MACE-MPA-0 (machine-learned potential) predicts that MoSi2-type Ni2Ta (+1.5% (100) biaxial strain) has a strain energy of 4.563 meV per atom and an average in-plane stress (tensile positive) of 3.560 GPa.

GGA-PBE predicts that Lu2MnCrC4 (Pmmn) has a volume of 11.3 Å³/atom.

WC predicts that NiPtSi2 (Pmc2_1) has a calculated bandgap of 0.00 eV.

PET-MAD-S 1.6 (machine-learned potential) predicts that C2Nb (P6/mmm) (remark: doubtful: it relaxed to a cell whose proportions differ from the given one's by over 8%) has a volume of 8.6 Å³/atom.

GGA-PBEsol predicts that IrRu4 (Cm) has an a of 9.729 angstrom, a unit-cell parameter b of 2.700 angstrom, a cell parameter along the c axis of 10.28 angstrom, a D_calc of 14.71 g/cm3, a mean distance to the closest neighbouring atom of 2.626 angstrom and a β angle of the conventional unit cell of 94.15 deg.

GGA-PBEsol predicts that CdMg3S4 (P-43m) (biaxially strained by -4.5% in the (111) plane, cell otherwise fixed) has a calculated minimum vertical band gap of 2.837 eV.

r²SCAN gives MnNi2Ge (Fm-3m) (on the lattice of MnNi2Sb) a near-Fermi-level density of states (DOS, window half-width ≈ 0.2 eV) of 0.714 states/eV per atom, an avg. Fermi velocity vF of 4.074 10⁵ m/s, a degree of spin polarisation around EF of -38.94 %, a single-crystal elastic constant C11 of 72.47 GPa, a single-crystal elastic constant C12 of 84.77 GPa and a single-crystal elastic constant C44 of 28.44 GPa.

r²SCAN gives antifluorite GeMg2 (at 0.5 GPa) a hole effective mass mh* harmonically averaged over directions of 0.204 mₑ and a melting temperature Tm of 1467 K. Experiment gives GeMg2 (Fm-3m) at ambient pressure a hole mass of 0.31 m_e and a melting point of 1390 K (handbook value).